DFT results

According to r2SCAN+D3(BJ), InGaS$_{2}$ (P$\bar{6}$m2, #187) has a harmonic mean of the directional hole effective masses of 0.412 m0.

According to DFT-r2SCAN, In$_{8}$P$_{7}$As (Cm, #8) (-1% biaxial strain in the (010) plane) has a lattice parameter along the a axis of 14.38 Å, a unit cell dimension b of 8.446 Å, a c lattice constant of 7.189 Å, a volumetric mass density of 4.884 g cm⁻³, an average distance from each atom to its closest neighbor of 2.546 Å and a distance from phosphorus to the closest atom in its first coordination shell of 2.537 Å.

At the DFT-PBE level, CrB-type CaSi (-3% uniaxial strain along [010]) shows a mean density of states in a window of roughly ±0.2 eV centred on E$_{F}$ of 0.407 states/eV per atom, an average Fermi velocity of 3.464 10⁵ m/s, a strain energy per atom of 5.899 meV atom⁻¹ and a uniaxial stress (tension positive) of -2.730 GPa.

According to DFT-r2SCAN, HfZrTi$_{2}$Se$_{8}$ (Pmm2, #25) (-1% biaxial strain in the (001) plane) (remark: doubtful: the average over energy may be far from the value at the Fermi level itself, and can even change the other way) has a mean density of states in a window of roughly ±0.4 eV centred on E$_{F}$ of 0.259 states/eV per atom.

According to DFT-r2SCAN, stishovite (SiO$_{2}$) has a G$_{H}$ of 226.4 GPa, an E$_{VRH}$ of 546.4 GPa, an elastic constant C$_{11}$ of 452.4 GPa, an elastic constant C$_{12}$ of 202.7 GPa and an elastic constant C$_{13}$ of 195.5 GPa. Measurements on it find a shear modulus of 220 GPa (stishovite, 298 K, Voigt-Reuss-Hill average), a Young's modulus of 531 GPa (ultrasonic sound velocities), a C11 of 466 GPa (stishovite, Brillouin scattering), a C12 of 199 GPa (single crystal, Brillouin scattering) and a C13 of 203 GPa (stishovite (rutile structure), 298 K).

According to DFT-PBEsol, CuPt-ordered In2AsSb (R3m) (+0.75% biaxial strain in the (10-10) plane) has a strain energy per atom of 0.917 meV atom⁻¹ and an average in-plane stress (tensile positive) of 0.637 GPa.

According to DFT (LDA), CuIn (R$\bar{3}$m, #166) (remark: doubtful: it includes the strain energy of another functional's geometry) has an E − E(P4/mmm) of 45.53 meV atom⁻¹.

At the DFT-PBEsol level, Sn3Si5 (P-43m) shows a harmonic mean of the directional hole effective masses of 0.158 m0, a G$_{H}$ of 41.88 GPa, an E$_{VRH}$ of 104.3 GPa, an elastic constant C$_{11}$ of 108.7 GPa and an elastic constant C$_{12}$ of 48.03 GPa.

At the DFT-PBEsol level, MgZnO$_{2}$ (Cm, #8) shows an E$_{form}$ of -2.10 eV atom⁻¹.

At the PBE+D3 level, In$_{3}$GaAl$_{2}$N$_{6}$ (Cm, #8) (-1% biaxial strain in the (100) plane) shows an average electron effective mass of 0.13 m0.

According to DFT-PBE, Ba$_{2}$SnZrO$_{6}$ (P4/mmm, #123) has an elastic constant C$_{33}$ of 276.0 GPa and an elastic constant C$_{44}$ of 88.76 GPa.

At the RPBE level, FeCoMnNi (Pmmm) (on the lattice of FeCoPtNi) shows a net magnetization of 2.16 μB per atom. Experiment gives unstrained FeCoMnNi (fcc, Fm-3m) a saturation moment per atom of 0.19 μB (as-cast, not at 0 K).